DFT results

A S-on-Se substitution (S<sub>Se</sub>) in Sr<sub>3</sub>Sc<sub>2</sub>Cu<sub>2</sub>O<sub>5</sub>Se<sub>2</sub> in No. 139 (1 in 4) was studied in r2SCAN, where its lattice parameter along the a axis equals 4.094 Å, its c lattice constant equals 26.48 Å, its average distance from the dopant site to its 4 nearest neighbors equals 2.374 Å and its relative change in mean atomic volume equals -1.034 %.
Within HSE06, a (001) slab of Cs<sub>4</sub>RuO<sub>4</sub> in No. 87 (5.9 Å film) (remark: not the ground state) is found to have a maximum atom-resolved spin moment of 1.179 Bohr magnetons.
Within r2SCAN+SOC, La<sub>2</sub>IrPt<sub>3</sub>Si<sub>4</sub> in No. 115 is found to have a mean density of states in a window of roughly ±0.4 eV centred on E<sub>F</sub> of 0.449 states/eV per atom.
A neutral O vacancy defect (Vac<sub>O</sub>) (site 4 of 4) in Ba<sub>3</sub>Fe<sub>2</sub>SnO<sub>9</sub> in No. 123 (30-atom cell) was studied in r2SCAN, where its mean outward relaxation of the nearest neighbours around the defect equals 0.159 Å and its maximum change in position of a host atom equals 0.159 Å.
An O-on-Cl substitution (O<sub>Cl</sub>) in KCl (6.25% O) was studied in HSE06, where its total magnetization of the cell equals 1 Bohr magnetons and its maximum atom-resolved spin moment equals 0.951 Bohr magnetons.
Within HSE06, Cl substituting for O (site 2 of 5) in K2MgH4Cr2O10 in P-1 (1 in 20) is found to have a calculated largest gap near E<sub>F</sub> of 2.733 eV, a calculated highest occupied to lowest unoccupied eigenvalue gap of 2.733 eV, a total magnetization of the cell of 1 Bohr magnetons and a maximum atom-resolved spin moment of 0.774 Bohr magnetons.
Within rev-vdW-DF2, a sheet of Hf2S2TeSe is found to have a CBM depth below vacuum of 5.08 eV.
A (10-10) slab of Mg<sub>2</sub>RuGa in No. 194 (14.9 Å film) was studied in r2SCAN, where its mean nearest-neighbour distance equals 2.606 Å, its vertical distance between the film's topmost and bottommost nuclei equals 13.48 Å and its minimum nearest-neighbour distance equals 2.404 Å.
A Be-on-Mg substitution (Be<sub>Mg</sub>) in B8 MgTe (25% Be) was studied in DD-r2SCANH, where its calculated largest gap near E<sub>F</sub> equals 1.984 eV and its calculated highest occupied to lowest unoccupied eigenvalue gap equals 1.984 eV. As measured, undoped MgTe (F-43m) has a band gap of 3.5 eV (quoted in the Experimental column of Table 1).
Within PBEsol, a (001) slab of CoNi<sub>2</sub> in No. 71 (7.3 Å film) is found to have a work function of 4.63 eV.
Within HSE06, a neutral Ga self-interstitial (Ga<sub>i</sub>) in ZrGaSe in No. 129 (24-atom cell, from the pure elements) (remark: doubtful: it includes the strain energy of another functional's geometry) is found to have a defect formation energy of 0.68 eV.
Within rev-vdW-DF2, Sc4GeCBi in P21/m is found to have a mean density of states in a window of roughly ±0.4 eV centred on E<sub>F</sub> of 0.614 states/eV per atom.
Within PBEsol, a (010) slab of CoAsS in No. 31 (18.1 Å film) is found to have a surface energy of 1.92 J/m².
Within HSE06, Mg<sub>3</sub>S<sub>2</sub>Se in No. 71 is found to have an E<sub>form</sub> of -1.52 eV atom⁻¹.
Ga substituting for Mg (site 1 of 4) in Mg9In2Al in P4/mmm (1 in 36) was studied in r2SCAN, where its mean density of states in a window of roughly ±0.4 eV centred on E<sub>F</sub> equals 0.379 states/eV per atom.
Within HSE06, a neutral H vacancy defect (Vac<sub>H</sub>) in Rb<sub>2</sub>ZnAsH in No. 11 (30-atom cell, from the pure elements) (remark: doubtful: it includes the strain energy of another functional's geometry) is found to have a defect formation energy of 0.96 eV.